| Crystal | Symmetry | Case | Functional | Remark | Result | experiment |
|---|---|---|---|---|---|---|
| WSSe | P-3m1 | sheet, 1 layer | HSE06@PBE | - | computed Eg (direct) 2.354 eV | WSSe (alloy, P63/mmc): optical gap 1.77 eV (1 layer, micro-photoluminescence peak) |
| GST-124 | - | neutral Te vacancy defect (next to 3 Ge) in a sheet, 28-atom host supercell, chemical potentials taken from the elemental phases | BLYP | doubtful: it includes the strain energy of another functional's geometry | energy of formation 1.73 eV | - |
| alpha-tin(II) oxide | P4/nmm | neutral O vacancy defect, calculated in a cell of 32 atoms | vdW-DF-C09 | - | density of states within about 0.4 eV of the Fermi energy 0.057 states/eV per atom | - |
| Zr₆CoAl₂ | P6̄2m | - | rSCAN | - | density of states within about 0.4 eV of the Fermi energy 0.966 states/eV per atom | - |